Simulation summary

Within PBEsol, monoclinic RhMgSi$_{2}$ (P2$_{1}$/m, monoclinic) is found to have a mean atomic volume of 15.9 A^3/atom.
Within rigid-ion Morse (force field), rhombohedral MgGeO$_{3}$ (R3, rhombohedral) is found to have a mean atomic volume of 9.7 A^3/atom. When MgGeO3 (C2/c) is measured, the volume is 10.88 Å³/atom (293 K, diffraction).
cubic Ir$_{2}$U (Fd$\bar{3}$m, cubic) was studied in mBEEF, where its density of states within about 0.2 eV of the Fermi energy equals 1.495 states/eV per atom, its degree of spin polarisation around E$_{F}$ equals 43.82 % and its max. atomic spin moment m$_{s}$ equals 1.680 μB.
monoclinic W$_{5}$Cr$_{2}$ (C2/m, monoclinic) (+2.4% (010) biaxial strain) was studied in AM05, where its density of states within about 0.2 eV of the Fermi energy equals 0.569 states/eV per atom.
Mn2Pd3Ni5 (P4/mmm) was studied in MACE-MPA-0 (machine-learned potential), where its bulk elastic modulus equals 148 GPa.
Within PET-MAD-S 1.6 (machine-learned potential), tetragonal PbCs$_{2}$Cl$_{5}$Br (I4mm, tetragonal) is found to have a frequency of the lowest Γ-point optical mode (negative values denote imaginary frequencies) of 41.07 cm⁻¹.
trigonal AgLi$_{2}$F$_{3}$ (P$\bar{3}$m1, trigonal) was studied in HSE06+BSE, where its lowest direct exciton binding energy equals 1.792 eV and its photon energy of the first optically allowed exciton resonance equals 3.360 eV.
monoclinic ordered Cs$_{2}$Mg$_{0.5}$Cd$_{0.5}$Sn (C2/m, monoclinic) (ordered C2/m structure with 33% unlike-atom pairs) was studied in r2SCAN, where its theoretical density equals 3.973 g cm⁻³, its mean NN distance equals 3.414 Å, its unit-cell edge length a equals 16.55 Å, its lattice parameter b equals 12.11 Å, its c equals 11.37 Å and its β angle of the conventional unit cell equals 94.97 degrees.
Within PBEsol, orthorhombic PtNiSi$_{4}$ (P2$_{1}$2$_{1}$2, orthorhombic) is found to have a density of states within about 0.4 eV of the Fermi energy of 0.343 states/eV per atom, a Hill shear modulus of 65.57 GPa, a VRH-averaged elastic modulus E of 172.7 GPa, a Poisson's ratio (Voigt–Reuss–Hill average) of 0.317, a polycrystalline longitudinal sound velocity of 5.941 km/s and a transverse sound velocity v$_{t}$ of the polycrystalline aggregate of 3.076 km/s.
ZnSe (R3m) (+0.5% biaxial strain in the (0001) plane) was studied in r2SCAN, where its mean atomic volume equals 22.9 A^3/atom. Measurements on unstrained ZnSe (F-43m) find a volume of 22.76 Å³/atom (diffraction).
Within BEEF-vdW, monoclinic ordered HfSSe$_{0.5}$Te$_{0.5}$ (P2$_{1}$/m, monoclinic) (in the unit cell of Pt$_{2}$S$_{2}$SeTe) is found to have a density of states within about 0.4 eV of the Fermi energy of 0.383 states/eV per atom.
Within HSE06, monoclinic Ba$_{2}$SiSe$_{2}$S$_{2}$ (P2$_{1}$/m, monoclinic) is found to have a theoretical lowest direct band-gap energy E$_{dir}$ of 3.522 eV.
hexagonal Al$_{9}$Mn$_{2}$Sr (P6/mmm, hexagonal) was studied in PET-OMat-S (machine-learned potential) (remark: doubtful: it relaxed to a cell whose proportions differ from the given one's by over 8%), where its c$_{44}$ equals 60.15 GPa, its Poisson's ratio (Voigt–Reuss–Hill average) equals 0.237, its polycrystalline longitudinal sound velocity equals 5.966 km/s, its transverse sound velocity v$_{t}$ of the polycrystalline aggregate equals 3.504 km/s and its Debye temperature (elastic) equals 441.0 K.
Within HSE06, cubic CaRbF$_{3}$ is found to have a theoretical E$_{gap}$ of 8.65 eV. Experiment gives it a band gap of 10.9 eV.
Sc2In3AlN6 (P3m1) (+1.2% biaxial strain in the (0001) plane) was studied in HSE06, where its theoretical E$_{gap}$ equals 2.22 eV.
Within PBEsol+SOC, CrNiGe (P63/mmc) (remark: not the ground state) is found to have a density of states within about 0.2 eV of the Fermi energy of 0.781 states/eV per atom, a max. atomic spin moment m$_{s}$ of 1.730 μB and a maximum on-site orbital magnetic moment (absolute value) of 0.014 μB.
Within PBEsol, monoclinic Bi$_{2}$CuLiSe$_{4}$ (P2/m, monoclinic) is found to have a ΔE$_{f}$ of -0.45 eV per atom.
rhombohedral Hg$_{3}$Zn$_{4}$Se$_{3}$Te$_{4}$ (R3m, rhombohedral) (-1% (0001) biaxial strain) was studied in Stillinger-Weber (force field), where its mean atomic volume equals 27.4 A^3/atom.
Within BEEF-vdW, monoclinic ReWS$_{2}$Te$_{2}$ (Cm, monoclinic) (under 4 GPa) is found to have a density of states within about 0.4 eV of the Fermi energy of 0.225 states/eV per atom.
tetragonal NiMnBaAs$_{2}$ (I$\bar{4}$m2, tetragonal) (uud spin arrangement) was studied in r2SCAN (remark: doubtful), where its relative total energy (ferromagnetic start = 0) equals 20.57 meV per Mn atom.
orthorhombic Nb$_{3}$HfCN$_{2}$ (Imm2, orthorhombic) was studied in PBEsol, where its mean atomic volume equals 12.2 A^3/atom.
Within r2SCAN, trigonal MnCa$_{2}$S$_{3}$ (P$\bar{3}$m1, trigonal) (remark: not the ground state) is found to have a Debye temperature (elastic) of 434.3 K.
Within AM05, rhombohedral Cu$_{3}$NiCo$_{4}$ (R$\bar{3}$m, rhombohedral) (remark: doubtful: it includes the strain energy of another functional's geometry) is found to have a ΔE$_{f}$ of 0.13 eV per atom.
Within r2SCAN, LaCo2Ga (P63/mmc) is found to have a net magnetic moment μ of 0.77 μB/atom.
Within PBEsol, M-Nb$_{2}$O$_{5}$ (I4/mmm, tetragonal) (-1% strain applied along the [110] axis) is found to have a mean atomic volume of 14.0 A^3/atom. In experiments on unstrained Nb2O5 (I4/mmm), the volume is 14.29 Å³/atom (diffraction).
Within HISS, monoclinic In$_{5}$Al$_{3}$Pd$_{2}$Ce (Cm, monoclinic) is found to have a theoretical E$_{gap}$ of 0.00 eV.
ScPt2Ga (Cmcm) was studied in r2SCAN, where its ΔE$_{f}$ equals -1.11 eV per atom.
Ti4B3C (Pm-3m) was studied in BLYP (remark: doubtful: it includes the strain energy of another functional's geometry), where its ΔE$_{f}$ equals -0.48 eV per atom.
cubic PtLi$_{2}$Cl$_{6}$ (Fm$\bar{3}$m, cubic) was studied in LDA, where its mean atomic volume equals 21.7 A^3/atom.
orthorhombic ordered Hf$_{2}$In$_{0.5}$Ga$_{0.5}$ (Cmmm, orthorhombic) (+2.4% strain applied along the [010] axis) was studied in r2SCAN, where its density of states within about 0.2 eV of the Fermi energy equals 0.354 states/eV per atom, its energy relative to the unstrained structure equals 1.805 meV atom⁻¹ and its tension-positive uniaxial stress equals 1.017 GPa.
Within PBEsol, Hg4SeSTe2 (I-4) is found to have a mean atomic volume of 30.7 A^3/atom.
Within SevenNet-0 (machine-learned potential), NbPt6Zn (P4/mmm) is found to have a mean atomic volume of 15.7 A^3/atom.